Q: What does WC give for Ca2Ag3 [No. 71] (remark: doubtful: it includes the strain energy of another functional's geometry)?
A: The formation energy from the elements is -0.3 eV per atom.

Q: What does r²SCAN give for BaSrSb2O4Cl2 [No. 38] (remark: without LO-TO splitting)?
A: The highest Γ-point phonon frequency is 603 cm⁻¹.

Task: estimate the optB88-vdW result for CaCu2Si [No. 166].
Answer: density of states within about 0.2 eV of the Fermi energy 0.316 states/eV per atom and mean carrier speed at the Fermi energy 7.023 10⁵ m/s

Q: What does PET-MAD-S 1.6+D3(BJ) (machine-learned potential) give for Ba2LaAuO6 [No. 225]?
A: The Voigt–Reuss–Hill shear modulus is 47.83 GPa, the E_Hill is 126.5 GPa, the elastic stiffness constant C11 is 261.1 GPa, the elastic stiffness constant C12 is 47.32 GPa, the elastic stiffness constant C44 is 26.00 GPa and the Hill-averaged Poisson ratio is 0.322.

Q: What does HLE17 give for Al3NP2 [No. 44]?
A: The mh* (harmonic average over directions) is 0.594 m_e.

Q: What does GGA-PBEsol give for Ca2PI [No. 164]?
A: The mh* (harmonic average over directions) is 0.812 m_e, the Voigt–Reuss–Hill shear modulus is 14.45 GPa, the E_Hill is 37.95 GPa, the elastic stiffness constant C11 is 69.41 GPa and the elastic stiffness constant C12 is 22.94 GPa.

Q: What does HSE give for chalcopyrite magnesium germanium arsenide?
A: The formation energy from the elements is -0.4 eV per atom.

Q: What does r²SCAN give for W2Rh3Zn [No. 123]?
A: The formation energy from the elements is -0.3 eV per atom.

Task: estimate the HSE result for Si3GeC6 [No. 8] (+1.5% biaxial strain in the (100) plane, other dimensions held).
Answer: softest optical mode frequency at q = 0 (negative if unstable) 173.6 cm⁻¹

Q: What does PET-MAD-S 1.6 (machine-learned potential) give for InGa3P4 [No. 160]?
A: The formation energy from the elements is -0.5 eV per atom.

Q: What does GGA-PBEsol give for SnPt3Ge2 [No. 191] (on the lattice of SnCo3Ge2) (remark: without LO-TO splitting)?
A: The highest Γ-point phonon frequency is 377 cm⁻¹.

Task: estimate the r²SCAN result for CuPSe [Pnma].
Answer: density ρ 4.965 g/cm³, ⟨dNN⟩ 2.224 angstrom, unit-cell parameter a 11.52 angstrom, b 3.722 angstrom, cell length c 5.415 angstrom and ⟨dNN⟩ (Se site, 4-fold coordination) 2.374 angstrom

Task: estimate the rVV10 result for NbMoS3Se [P3m1] (-1.5% uniaxial strain along [11-20]).
Answer: V/N 20 Å3/atom

Task: estimate the r²SCAN+D3(BJ) result for 1T-hafnium diselenide [No. 164] (+1.2% shear strain between [1-100] and [11-20]) (remark: without LO-TO splitting).
Answer: highest Γ-point phonon frequency 223 cm⁻¹

Q: What does HSE give for MgCN2 (magnesium cyanamide) [No. 166]?
A: The unit-cell parameter a is 3.270 angstrom, the cell length c is 14.10 angstrom, the density ρ is 2.454 g/cm³, the ⟨dNN⟩ is 1.466 angstrom, the minimum first-shell distance around N is 1.221 angstrom and the maximum first-shell bond length around nitrogen is 1.221 angstrom.
In experiments on MgCN2 (R-3m), a = 3.273, c = 14.128 Å (powder X-ray diffraction).

Q: What does r²SCAN+D3(BJ) give for ZnAl2S4 (zinc thioaluminate) [No. 166] (remark: doubtful)?
A: The cell length c is 36.28 angstrom.

Q: What does GGA-PBEsol give for GaSn2 [C2/m]?
A: The formation energy from the elements is 0.0 eV per atom.

Q: What does r²SCAN give for In2Ga2PSb3 [No. 156] (remark: without LO-TO splitting)?
A: The highest Γ-point phonon frequency is 312 cm⁻¹.

Q: What does GGA-PBEsol give for fluorite-type silicon dioxide?
A: The calculated E_gap is 1.9 eV.
As measured, SiO2 (phase not stated) has a band gap of 9.0 eV (300 K).

Task: estimate the r²SCAN result for Li2HgBr4 [No. 121] (at 1.5 GPa) (remark: without LO-TO splitting).
Answer: highest Γ-point phonon frequency 351 cm⁻¹

Task: estimate the r²SCAN result for RbSrMgIn [No. 216] (on the lattice of BaSrMgIn).
Answer: density of states within about 0.2 eV of the Fermi energy 0.891 states/eV per atom, mean carrier speed at the Fermi energy 4.295 10⁵ m/s, Drude plasma energy ħω_p averaged over directions 3.681 eV and direction-averaged ρλ 18.09 10⁻¹⁶ Ω m²

Q: What does HSE06+BSE give for AlB2N3 [Imm2] (at 5 GPa)?
A: The BSE refractive index at 589 nm is 2.177.

Q: What does DFT-LDA give for In5N2P2As [Imm2] (remark: doubtful: it includes the strain energy of another functional's geometry)?
A: The formation energy from the elements is -0.1 eV per atom.

Task: estimate the HSE result for BeCd2ZnTe4 [No. 160] (+2% biaxial strain in the (0001) plane).
Answer: softest optical mode frequency at q = 0 (negative if unstable) 28.52 cm⁻¹

Q: What does HSE give for BiAlF6 [R-3]?
A: The calculated direct gap Eg,dir is 7.174 eV.

Q: What does rev-vdW-DF2 give for Al2IClBr4 [No. 1]?
A: The mh* (harmonic average over directions) is 1.240 m_e.

Q: What does revTPSS give for Nb2MoPd [No. 123]?
A: The density of states within about 0.2 eV of the Fermi energy is 0.928 states/eV per atom and the mean carrier speed at the Fermi energy is 3.858 10⁵ m/s.

Q: What does HSE give for V4CrMn [No. 123]?
A: The calculated E_gap is 0.0 eV.

Q: What does PET-OMat-S (machine-learned potential) give for MoWO6 [No. 2]?
A: The Voigt–Reuss–Hill shear modulus is 30.83 GPa, the E_Hill is 73.12 GPa, the maximum phonon frequency at Γ (simulation cell) is 982.1 cm⁻¹, the WO3–MoO3 mixing energy (P21/c endmembers as reference) is 21.84 meV/atom, the Hill-averaged Poisson ratio is 0.186 and the longitudinal sound velocity vl (polycrystalline) is 3.792 km s⁻¹.

Q: What does HSE give for Ba4AsBr2Cl3 [No. 44]?
A: The V/N is 39 Å3/atom.

Q: What does PET-MAD-S 1.6+D3(BJ) (machine-learned potential) give for AlSF [P3m1]?
A: The V/N is 19 Å3/atom.

Task: estimate the PBEsol+D3(BJ) result for chalcopyrite silver gallium telluride (remark: without LO-TO splitting).
Answer: highest Γ-point phonon frequency 221 cm⁻¹